SiGe7 [P3m1] was studied in GFN1-xTB (tight binding) (remark: without LO-TO splitting), where its top optical phonon equals 317 cm-1. ZnCuRh4O8 [F-43m] was studied in MACE-MPA-0 (machine-learned potential) (remark: without LO-TO splitting), where its top optical phonon equals 523 cm-1. Within r2SCAN meta-GGA, Cs2AuCuO2 [C2/m, no. 12] (remark: without LO-TO splitting) is found to have a top optical phonon of 608 cm-1. Within DFT (PBEsol), HgBe3S2Se2 [P3m1, no. 156] (remark: without LO-TO splitting) is found to have a top optical phonon of 626 cm-1. Within PET-OMat-S (machine-learned potential), a nanosheet of GeSe (remark: doubtful: it relaxed to a cell whose proportions differ from the given one's by over 8%; without LO-TO splitting) is found to have a top optical phonon of 232 cm-1. ThGeO4 [I41/a] (+1.5% biaxial strain in the (001) plane, other dimensions held) was studied in r2SCAN meta-GGA (remark: without LO-TO splitting), where its top optical phonon equals 747 cm-1. Within DFT (PBE), KNa2SbCl6 [P4/m, no. 83] (remark: without LO-TO splitting) is found to have a top optical phonon of 332 cm-1. VSiC2 [P63mc] was studied in DFT (PBEsol) (remark: without LO-TO splitting), where its top optical phonon equals 769 cm-1. Within DFT (PBE), MgO [Fm-3m] (-0.75% uniaxial strain along [110]) (remark: without LO-TO splitting) is found to have a top optical phonon of 384 cm-1. Experimentally, unstrained MgO (rocksalt, Fm-3m) has a highest zone-centre phonon of 396.5 cm⁻¹ (single crystal, 295 K, infrared reflectance). ordered W0.5Mo0.5 [Cmmm, no. 65] (-1% (100) biaxial strain) was studied in DFT (PBE) (remark: without LO-TO splitting), where its top optical phonon equals 260 cm-1. TaSi2 [I4/mmm, no. 139] (same cell size and shape as WSi2) was studied in DFT (PBE) (remark: doubtful: differences from other cells or methods may come from unequal k-meshes, smearings or other settings; without LO-TO splitting), where its top optical phonon equals 403 cm-1. Zn3S2Se [P3m1, no. 156] (-1.2% (11-20) biaxial strain) was studied in DFT (PBE) (remark: without LO-TO splitting), where its top optical phonon equals 325 cm-1. Within MACE-MPA-0 (machine-learned potential), BiScO3 [I4/mcm, no. 140] (remark: without LO-TO splitting) is found to have a top optical phonon of 706 cm-1. Within DFT (PBE), CaHCl [P4/nmm, no. 129] (remark: without LO-TO splitting) is found to have a top optical phonon of 1054 cm-1. marcasite-type RuAs2 [Pnnm, no. 58] was studied in r2SCAN meta-GGA (remark: without LO-TO splitting), where its top optical phonon equals 303 cm-1. ordered Mg0.5Hg0.5O [P3m1, no. 156] was studied in DFT (PBEsol) (remark: without LO-TO splitting), where its top optical phonon equals 581 cm-1. Within DFT (PBE), AlBN2 [Cm, no. 8] (-0.5% (001) biaxial strain) (remark: without LO-TO splitting) is found to have a top optical phonon of 1125 cm-1. Within PET-MAD-S 1.6 (machine-learned potential), PdAu [R-3m, no. 166] (+1.6% (0001) biaxial strain) (remark: without LO-TO splitting) is found to have a top optical phonon of 191 cm-1. Within SevenNet-0+D3(BJ) (machine-learned potential), Cs2PdF6 [Fm-3m, no. 225] (same cell size and shape as Rb2PdF6) (remark: without LO-TO splitting) is found to have a top optical phonon of 590 cm-1. Zr2CN [P4/mmm, no. 123] (ε_[001] = +1.5%, uniaxial) was studied in MACE-MPA-0 (machine-learned potential) (remark: without LO-TO splitting), where its top optical phonon equals 406 cm-1. Within DFT (PBEsol), cubic SrTiO3 [Pm-3m, no. 221] (+3% (001) biaxial strain) (remark: without LO-TO splitting) is found to have a top optical phonon of 534 cm-1. Experiment gives unstrained SrTiO3 (cubic perovskite, Pm-3m) a highest zone-centre phonon of 546.1 cm⁻¹ (single crystal, 300 K, FTIR reflectivity). Within SevenNet-0 (machine-learned potential), ordered Ga0.5Al0.5N [R3m, no. 160] (strained +6.75% in shear between [11-20] and [1-100]) (remark: without LO-TO splitting) is found to have a top optical phonon of 676 cm-1. SrBi2O6 [P-31m, no. 162] (ε_[0001] = +3%, uniaxial) was studied in DFT (PBEsol) (remark: without LO-TO splitting), where its top optical phonon equals 552 cm-1. tetradymite-type Sb2SeTe2 (+1% (0001) biaxial strain) was studied in DFT-LDA (remark: without LO-TO splitting), where its top optical phonon equals 177 cm-1. In the lab, unstrained Sb2SeTe2 (rhombohedral tetradymite-type, R-3m) shows a highest zone-centre phonon of 168 cm⁻¹ (300 K, polarised micro-Raman). 3R graphite (C) (-1% (0001) biaxial strain) was studied in GFN1-xTB (tight binding) (remark: without LO-TO splitting), where its top optical phonon equals 1564 cm-1. In experiments on unstrained C (diamond, Fd-3m), the highest zone-centre phonon is 1332 cm⁻¹ (single crystal, T2g, Raman). PAsO4 [Pnma, no. 62] (-1.6% (001) biaxial strain) was studied in PBE+D3(BJ) (remark: without LO-TO splitting), where its top optical phonon equals 1209 cm-1. B2PN [P-4m2, no. 115] (same cell size and shape as B2AsN) was studied in DFT (PBEsol) (remark: without LO-TO splitting), where its top optical phonon equals 834 cm-1. ordered Sn0.4Si0.6O2 [C2, no. 5] was studied in rigid-ion Morse (force field) (remark: without LO-TO splitting), where its top optical phonon equals 989 cm-1. Within PET-OMat-S (machine-learned potential), fluorite PrO2 [Fm-3m] (at 12 GPa) (remark: without LO-TO splitting) is found to have a top optical phonon of 423 cm-1. Within PET-OMat-S (machine-learned potential), Zn6SeS2Te3 [P31m, no. 157] (-0.8% (0001) biaxial strain) (remark: without LO-TO splitting) is found to have a top optical phonon of 283 cm-1. AgCu2Ga [P4/mmm] was studied in DFT (PBEsol) (remark: without LO-TO splitting), where its top optical phonon equals 199 cm-1. Within SevenNet-0 (machine-learned potential), LaYAl2O6 [Imm2, no. 44] (remark: without LO-TO splitting) is found to have a top optical phonon of 725 cm-1.